Calculations on a (110) film of Pt4Co5 (about 11 Å thick ({100} on the underlying cubic axes), with Cu for the outermost Co) with PBEsol yield a workfunction of 5.25 eV.

With optB88-vdW, we obtain for the neutral Hf vacancy (VHf) (site 1 of 4) in Hf3CN2 in P-1 (24-atom cell, from the pure elements) (remark: doubtful: it includes the strain energy of another functional's geometry) a formation energy of 4.00 eV.

With HSE06, we obtain for a (11-20) film of SrCu3 (about 10 Å thick, with Ag for the outermost Cu) a computed energy gap of 0.00 eV.

Calculations on Sn4CuPd2 in R-3m with r2SCAN yield a near-Fermi-level density of states (DOS, window half-width ≈ 0.2 eV) of 0.351 states/eV per atom.

Calculations on the (100) surface of RbHS in Cmcm (4.9 Å film) with PBEsol yield a computed E_g^dir of 3.076 eV.

Calculations on a (110) film of CaZnIn4 (about 13 Å thick (on the ordered crystal's own axes), with Li for the outermost Ca) with GAM yield a near-Fermi-level density of states (DOS, window half-width ≈ 0.2 eV) of 0.417 states/eV per atom.

Calculations on Ba2SiO4 in P2_1/m with MACE-MPA-0 (machine-learned potential) yield a V/N of 18.7 Å³ per atom. Experimentally, Ba2SiO4 (Pnma) has a volume of 15.84 Å³/atom (diffraction).

With HSE06, we obtain for the (001) facet of Ni2Co5 in C2/m (16.2 Å film) (remark: doubtful: it includes the strain energy of another functional's geometry) a surface formation energy of 1.23 J m-2.

Calculations on Ga2AgLa8 in P-1 with HSE06 yield a near-Fermi-level density of states (DOS, window half-width ≈ 0.4 eV) of 0.808 states/eV per atom.

Calculations on the (010) surface of Na3ErCl6 in P21/c (3.6 Å film) with HISS yield a CBM depth below vacuum of 3.84 eV.

With HSE06, we obtain for Ag replacing Au (AgAu) in AuBe12 in I4/mmm (1 in 4) a near-Fermi-level density of states (DOS, window half-width ≈ 0.4 eV) of 0.198 states/eV per atom.

With r2SCAN+rVV10, we obtain for ZnPd2CoSc4 in R-3m a near-Fermi-level density of states (DOS, window half-width ≈ 0.2 eV) of 0.565 states/eV per atom.

Calculations on a neutral native Se interstitial (Se_i) in SnHf2Se6 in C2/m (27-atom cell) with rVV10 yield a near-Fermi-level density of states (DOS, window half-width ≈ 0.4 eV) of 0.198 states/eV per atom.

With r2SCAN, we obtain for the (001) surface of Gd2ZrO5 in Cmcm (10.9 Å film) (remark: doubtful: it includes the strain energy of another functional's geometry) a surface formation energy of 1.32 J m-2.

With HSE06, we obtain for the (110) facet of Nb4N5 in I4/m (19.3 Å film) a workfunction of 3.41 eV.

Calculations on Ba2SiSe2S2 in P2_1/m with r2SCAN yield a computed energy gap of 2.99 eV.

With r2SCAN+D3(BJ), we obtain for SbTeCl in P3m1 an orientationally averaged effective hole mass (harmonic average) of 0.772 m_e.

With r2SCAN+rVV10, we obtain for the (010) facet of InTl4I5 in Immm (6.9 Å film) a surface formation energy of 0.15 J m-2.

With N12, we obtain for WMo4S4Se6 in Cm a conduction-band effective mass of 0.70 m_e.

Calculations on the (100) surface of SrZn2Ge2 in P4/nmm (6.5 Å film) with r2SCAN yield a surface formation energy of 0.83 J m-2.

With HSE06+D3(BJ), we obtain for P replacing S (PS) (site 2 of 5) in ordered NbWS2.5Se1.5 in Pm (1 in 10) a near-Fermi-level density of states (DOS, window half-width ≈ 0.4 eV) of 0.345 states/eV per atom.

With PBEsol, we obtain for the (11-20) facet of NiFe2Mn in P-6m2 (3.7 Å film) (remark: doubtful: the cells may differ in a second way, such as a distortion that only some of them made, so their differences needn't come from the stated change) a largest single-site spin moment (m_max) of 3.446 μ_B.

Calculations on the (11-20) facet of Zn2HgBeS4 in R3m (3.8 Å film) with HSE06 yield a VBM depth below vacuum of 6.90 eV.

With PBEsol, we obtain for the (010) facet of ordered RbCl0.2I0.8 in Immm (10.8 Å film) a computed energy gap of 3.85 eV.